Crystal, Space group, System, expt., Functional, Remark, Result
Sc2ReO5, P4/n, -, -, r2SCAN+D3(BJ), doubtful: the cell is unstable against strain in DFT, elastic stiffness coefficient c44 23.91 GPa; ν (Hill average) 0.372; longitudinal wave speed c_L in a polycrystal 5.808 km/s; polycrystalline transverse sound velocity 2.619 km/s; θ_D from the mean sound velocity 396.4 K
yttrium oxytelluride, I4/mmm, -1% biaxial strain in the (001) plane, -, r2SCAN, -, volume per atom 18.9 Å3/atom
SrZrRu2Si2, P4mm, -, -, MACE-MPA-0 (machine-learned potential), -, elastic stiffness coefficient c44 36.12 GPa; ν (Hill average) 0.287; longitudinal wave speed c_L in a polycrystal 5.101 km/s; polycrystalline transverse sound velocity 2.787 km/s; θ_D from the mean sound velocity 338.8 K
B1 zirconium mononitride, -, -, -, PBEsol, without LO-TO splitting, top zone-centre optical mode 501 cm^-1
Zn2SSe, Cm, -, -, PBEsol, -, volume per atom 20.8 Å3/atom
YSc4GaN6, Cmmm, -1.6% biaxial strain in the (010) plane, -, r2SCAN, -, calculated lowest direct bandgap 0.676 eV
Mg14AgSb, P-6m2, +2% uniaxial strain along [0001], -, r2SCAN, -, mean lateral strain ε_lat -0.328 %
BaPbF4, P4/nmm, -, -, LAK, doubtful: it includes the strain energy of another functional's geometry, heat of formation -3.51 eV/atom
Mn2Fe2PtNi5, P4mm, "+1% uniaxial strain along [001], other dimensions held", -, PBE, -, mean nearest-neighbour distance 2.543 Å; shortest Pt–neighbor distance in the first coordination shell 2.655 Å; longest Pt–neighbour distance in the first coordination sphere 2.677 Å
orthorhombic palladium monogermanide, -, -1.5% uniaxial strain along [001], "PdGe (Pnma): a = 5.782, b = 3.481, c = 6.259 Å (diffraction, on the paper's own axes)", PBE, -, cell length a 5.862 Å; lattice parameter b 3.610 Å; c-axis length 6.252 Å; crystal density 8.988 g cm⁻³; mean nearest-neighbour distance 2.519 Å; shortest Ge–neighbor distance in the first coordination shell 2.519 Å
Gd3Pt4Ge6, P21/m, -, -, PBE+U, -, net magnetization 0.00 μ_B/atom
NaIn3, Pm-3m, -, -, AM05, -, K_0 31 GPa
Li2TaNbO6, R3, "+3% uniaxial strain along [0001], other dimensions held", -, GLLB-SC, -, calculated band gap E_g 5.97 eV
Pd6GeSi2, P-6, at 9 GPa, -, PW91, -, volume per atom 14.1 Å3/atom
CsO3Cl, Pnma, +2.4% biaxial strain in the (001) plane, "unstrained CsO3Cl (R3m): volume 19.67 Å³/atom (298 K, diffraction)", r2SCAN, -, volume per atom 22.4 Å3/atom
LuGaO3, P63/mmc, "-3.6% uniaxial strain along [1-100], other dimensions held", -, MACE-MPA-0+D3(BJ) (machine-learned potential), without LO-TO splitting, top zone-centre optical mode 705 cm^-1